First-principles data

Within PBEsol, SrCoS2 (P4/nmm) is found to have an E_form of -1.23 eV/atom.

cesium sodium scandium chloride double perovskite (biaxial ε_∥ = +1%, (001) plane) was studied in r²SCAN, where its cell volume per atom equals 29.5 Å³/atom.

In6O (R-3m) was studied in PBEsol, where its D(E) averaged from about 0.4 eV below to about 0.4 eV above E_F equals 0.396 states/eV per atom.

Within vdW-DF3-opt1, Sc2CI2 (P-3m1) (biaxial ε_∥ = -1%, (0001) plane) is found to have a strain-induced change in total energy of 2.340 meV per atom and a mean in-plane stress σ_∥ (positive = tensile) of -1.601 GPa.

KSbI4 (C2/m) (biaxial ε_∥ = +1.5%, (100) plane) was studied in GW (G0W0 from HSE06), where its calculated min. direct gap equals 2.909 eV.

K2Ge2Br4ICl (Pm) was studied in HSE06 (remark: doubtful), where its harmonic average of the effective mass of holes over crystal directions equals 1.128 m_e.

Within MACE-MPA-0 (machine-learned potential), Y3AuIn5 (P-62m) is found to have an E_form of -0.54 eV/atom.

Within r²SCAN, Sr4Li3AgTe4F4 (I-42m) (-1% uniaxial strain along [110]) (remark: doubtful) is found to have a harmonic average of the effective mass of holes over crystal directions of 0.601 m_e.

Within LDA, MgSnSSe (P63mc) (on the lattice of CdSnSSe) is found to have a calculated band gap of 1.17 eV.

Within HSE12s, CaNiF6 (R-3) is found to have a calculated band gap of 4.95 eV.

PdAg2F5 (C2/m) was studied in PBEsol, where its a equals 6.669 Å, its lattice parameter b equals 9.964 Å, its lattice constant c equals 4.172 Å, its mass per unit volume equals 6.139 g/cm³, its mean nearest-neighbor separation equals 2.073 Å and its interaxial angle β in the conventional cell equals 125.5 degrees.

Na8SF6 (R-3) was studied in PBEsol, where its cell volume per atom equals 15.9 Å³/atom.

Within HISS+SOC, RhPt2Cu4Ni (I4/mmm) (biaxial ε_∥ = -0.5%, (001) plane) is found to have a cell volume per atom of 12.8 Å³/atom.

NaLiV2Se3S (C2/m) (biaxial ε_∥ = +1.5%, (001) plane) was studied in HSE06, where its cell volume per atom equals 17.3 Å³/atom.

Within GAM, PbSiO3 (Pm-3m) is found to have an effective mass of electrons of 0.27 m_e.

HgPb3Se2Te2 (Cmmm) (biaxial ε_∥ = -1.2%, (010) plane) was studied in GFN1-xTB (tight binding), where its cell volume per atom equals 26.8 Å³/atom.

Within PET-OMat-S (machine-learned potential), LaPtGaN (P4/nmm) is found to have a cell volume per atom of 17.9 Å³/atom.

YScTi2V2Ir4 (C222) ((001) biaxial strain, ε_∥ = -4.5%, ε_⊥ = 0) was studied in r²SCAN+SOC, where its D(E) averaged from about 0.2 eV below to about 0.2 eV above E_F equals 0.596 states/eV per atom.

Within r²SCAN, SnHg2STe2 (C2/m) is found to have an E_form of -0.17 eV/atom.

Cd3Hg2S3Te2 (I-4m2) was studied in PET-MAD-S 1.6 (machine-learned potential), where its cell volume per atom equals 29.2 Å³/atom.

CdSnS (P3m1) (biaxial ε_∥ = +1.2%, (0001) plane) was studied in PBEsol, where its D(E) averaged from about 0.2 eV below to about 0.2 eV above E_F equals 0.329 states/eV per atom, its average electron speed at the Fermi level equals 7.494 10⁵ m/s, its strain-induced change in total energy equals 0.967 meV per atom and its mean in-plane stress σ_∥ (positive = tensile) equals 0.649 GPa.

Within GAM, NbNi5 (C2/m) is found to have an E_form of -0.13 eV/atom.

ZrPtSi (Pnma) (+3.6% uniaxial strain along [100]) was studied in r²SCAN, where its cell volume per atom equals 16.6 Å³/atom. Measurements on unstrained ZrPtSi (Pnma) find a volume of 16.17 Å³/atom (295 K, diffraction).

Within HSE06, zincblende beryllium sulfide (F-43m) (biaxial ε_∥ = +2%, (001) plane) is found to have a calculated min. direct gap of 6.704 eV, a harmonic average of the effective mass of holes over crystal directions of 0.462 m_e, a strain-induced change in total energy of 6.130 meV per atom and a mean in-plane stress σ_∥ (positive = tensile) of 3.397 GPa.